Within r2SCAN+D3(BJ), a sulfur-for-tellurium substitution (site 1 of 4) in ordered In0.875Ga0.125Te0.5Se0.5 in Pm (1 of 8 replaced) is found to have a ΔE_sub of -0.72 eV.
BaBiSb in C2/c was studied in r2SCAN meta-GGA, where its V/N equals 34.9 Å³ per atom.
Within HSE06 hybrid DFT, L12 HfIr3 is found to have a bulk modulus B0 of 308 GPa. In experiments on it, the bulk modulus is 279 GPa (powder, high-pressure X-ray diffraction).
Li2CaMgBr6 in R3 was studied in HSE06 hybrid DFT, where its cell parameter a equals 6.906 angstrom, its cell parameter along the c axis equals 19.05 angstrom, its mass per unit volume equals 3.531 g/cm³, its average nearest-neighbor distance ⟨dNN⟩ equals 2.690 angstrom and its avg. distance from Li to its 6 NNs equals 2.774 angstrom.
Within HSE06 hybrid DFT, Sn substituting for Al in zinc-blende AlAs in F-43m (1 in 27) is found to have a calculated energy gap between occupied and unoccupied states of 0.000 eV.
PtAl3 in Pnma was studied in r2SCAN meta-GGA, where its cell parameter a equals 6.843 angstrom, its unit-cell edge length b equals 7.633 angstrom, its cell parameter along the c axis equals 4.990 angstrom, its mass per unit volume equals 7.035 g/cm³, its average nearest-neighbor distance ⟨dNN⟩ equals 2.528 angstrom and its separation of the closest pair of atoms equals 2.523 angstrom.
CoI2O6 in P21 was studied in r2SCAN meta-GGA, where its V/N equals 14.7 Å³ per atom.
A neutral arsenic vacancy defect (site 2 of 2) in Ga5N2PAs2 in Cm (30-atom cell, chemical potentials of the pure elements) was studied in DFT (PBEsol), where its E_f equals 1.27 eV.
V5Co8 in R-3m was studied in PET-OMat-S (machine-learned potential) (remark: without LO-TO splitting), where its highest optical phonon frequency at Γ equals 414 cm⁻¹.
Within DFT (PBEsol), a sheet of MgV2O2F8 is found to have an ionization energy of 9.78 eV.
A germanium-for-antimony substitution (6-fold site) in super-Cmcm InSb (1 of 12 replaced) was studied in DFT-LDA (remark: doubtful: it includes the strain energy of another functional's geometry), where its ΔE_sub equals 0.63 eV.
An antimony-for-selenium substitution (site 1 of 6) in NbMo3Se6Te2 in P1 (1 of 12 replaced) was studied in r2SCAN+D3(BJ)-ATM (remark: doubtful: the average over energy may be far from the value at the Fermi level itself, and can even change the other way), where its DOS near EF (about ±0.4 eV) equals 0.426 states/eV per atom.
The (100) surface of BaZn2InSn in P4/nmm (7.0 Å film) was studied in PET-OMAD-S (machine-learned potential), where its γ_surf equals 0.67 J m-2.
Zn substituting for Cr in Cr3Ge in Pm-3n (1 in 24) was studied in DFT (PBEsol), where its ΔE_sub equals 1.66 eV.
body-centered cubic Au(311) surface (3.4 Å thick) was studied in HISS, where its DOS near EF (about ±0.2 eV) equals 0.308 states/eV per atom.
LaPd4Ge2 in P42/mnm was studied in r2SCAN meta-GGA, where its cell parameter a equals 7.938 angstrom, its cell parameter along the c axis equals 3.939 angstrom, its mass per unit volume equals 9.497 g/cm³, its average nearest-neighbor distance ⟨dNN⟩ equals 2.622 angstrom and its separation of the closest pair of atoms equals 2.538 angstrom.
Within DFT-LDA, Ru2AlSi(110) surface in P4/mmm (6.2 Å thick) is found to have a WF of 5.13 eV.
B2 LiTl(110) surface (16.9 Å thick) was studied in rev-vdW-DF2, where its DOS near EF (about ±0.2 eV) equals 0.356 states/eV per atom.
ordered InGa0.5Al0.5Se3 in C2/c was studied in HSE06 hybrid DFT, where its calculated direct band gap equals 1.466 eV.
Within HSE06 hybrid DFT, ordered TaW1.5Mo0.5N3 in Cm is found to have a DOS near EF (about ±0.4 eV) of 0.384 states/eV per atom.
W5Mo4(100) surface in I4/mmm (14.1 Å thick) was studied in DFT (PBEsol), where its WF equals 4.16 eV.
Within r2SCAN meta-GGA, Y substituting for La (next to 8 Ag and 6 La) in La5Ag3 in P4/mmm (1 in 20) is found to have a DOS near EF (about ±0.4 eV) of 1.139 states/eV per atom.
Within HSE12s, LaPtPdAl2(100) surface in P4/nmm (6.5 Å thick) is found to have a calculated electronic band gap of 0.00 eV.
A silver-for-copper substitution in SrNiCuSi in P-6m2 (1 of 8 replaced) was studied in DFT (PBEsol), where its ΔE_sub equals 0.52 eV.
YPd2Cu in Fmmm was studied in DFT (PBEsol), where its V/N equals 16.4 Å³ per atom.
ordered Cd0.8Zn0.2S0.8Te0.2(100) surface in Imm2 (8.3 Å thick) was studied in HSE06 hybrid DFT, where its calculated direct band gap equals 1.759 eV.
ordered Mo0.5W1.5OsTe4 in P1 was studied in r2SCAN meta-GGA, where its CBM effective mass equals 0.72 m_0.
The (0001) surface of TaW2Mo2 in R-3m (9.1 Å film) was studied in HSE06 hybrid DFT, where its WF equals 4.16 eV.
Within PET-OMat-S (machine-learned potential), Hf2AgZn2 in P4/mbm is found to have a formation energy of -0.14 eV per atom.
ordered In0.8Ga0.2As in I-4 was studied in PET-MAD-S 1.6 (machine-learned potential), where its lowest zone-centre optic mode frequency (negative when imaginary) equals 65.02 cm⁻¹.
Hf2RuSi2(100) surface in P4/mbm (15.6 Å thick) was studied in HSE06 hybrid DFT, where its DOS near EF (about ±0.2 eV) equals 0.368 states/eV per atom.
MnNiS4 in C2/m was studied in rVV10 (remark: without LO-TO splitting), where its highest optical phonon frequency at Γ equals 330 cm⁻¹.